formula  space group  case  theory  remark  volume [Å³ per atom]  measured
Cs4LiAgV2O8  Cm  +3% uniaxial strain along [100]  GGA-PBEsol  -  19.5  -
CuSbC<sub>2</sub>O<sub>6</sub>  R-3, #148  at 3 GPa  PET-MAD-S 1.6 (machine-learned potential)  -  10.9  -
CdHgS<sub>2</sub>  Cm, #8  -  AM05  -  25.5  -
Mn<sub>2</sub>PAs  P-6m2, #187  -  GGA-PBEsol  -  13.6  -
TiSiC2  P63mc  -  TPSS  -  11.8  -
Mg<sub>2</sub>Cd<sub>2</sub>SeTe<sub>3</sub>  R3m, #160  -  SCAN  -  32.4  -
Ni4AgAuSn2  P4/mmm  -  MACE-MPA-0 (machine-learned potential)  -  14.8  -
SrZn<sub>2</sub>  Fd-3m, #227  -  GGA-PBE  -  23.2  SrZn2 (Imma): volume = 24.28 Å³/atom (diffraction)
TiVO<sub>4</sub>  I-4m2, #119  -1% uniaxial strain along [001]  GGA-PBE  -  11.3  -
Y<sub>2</sub>Ti<sub>2</sub>O<sub>3</sub>S<sub>3</sub>  P-4m2, #115  at 7.5 GPa  GGA-PBEsol  -  15.5  -
Sn<sub>4</sub>SSe<sub>3</sub>  Pm, #6  -  rev-vdW-DF2  -  26.7  -
AlB3N4  Imm2  at 2 GPa  r²SCAN+D3(BJ)  -  9.8  -
Ca<sub>2</sub>MgPbGe<sub>2</sub>  P-4m2, #115  P-4m2 order with 100% unlike pairs  MACE-MPA-0 (machine-learned potential)  -  27.3  -
Sn3Ge5  Pm  +0.5% biaxial strain in the (001) plane  RPBE  -  30.0  -
W<sub>5</sub>Re<sub>12</sub>Fe<sub>12</sub>  I-43m, #217  -  GGA-PBE  -  13.9  -
W<sub>5</sub>Ge<sub>3</sub>Si<sub>7</sub>  Fmm2, #42  +0.75% biaxial strain in the (001) plane  MACE-MPA-0 (machine-learned potential)  -  14.2  -
CsLuMn<sub>2</sub>O<sub>6</sub>  P-6m2, #187  at 6 GPa  MACE-MPA-0 (machine-learned potential)  -  12.0  -
Ba<sub>2</sub>Ta<sub>2</sub>O<sub>7</sub>  Imma, #74  +1.5% biaxial strain in the (010) plane  GGA-PBE  -  15.4  -
cubic perovskite rubidium lead bromide  -  -  GGA-PBEsol  -  40.3  -
Heusler ScAg<sub>2</sub>In  -  -  LDA  -  17.9  volume = 18.97 Å³/atom (diffraction)
ZrO2  Pca21  -1.5% biaxial strain in the (001) plane  rigid-ion Morse (force field)  -  11.2  unstrained ZrO2 (Pca21): volume = 11.28 Å³/atom (diffraction)
PbRhAs<sub>2</sub>  R3m, #160  at 4 GPa  GGA-PBE  doubtful: it relaxed to a cell whose proportions differ from the given one's by over 8%  25.6  -
GeSi<sub>5</sub>  C2/m, #12  -0.5% uniaxial strain along [001]  GGA-PBEsol  -  20.5  -
Mg4Zn3O7  R-3m  +1.2% biaxial strain in the (0001) plane  MACE-MPA-0 (machine-learned potential)  -  10.1  -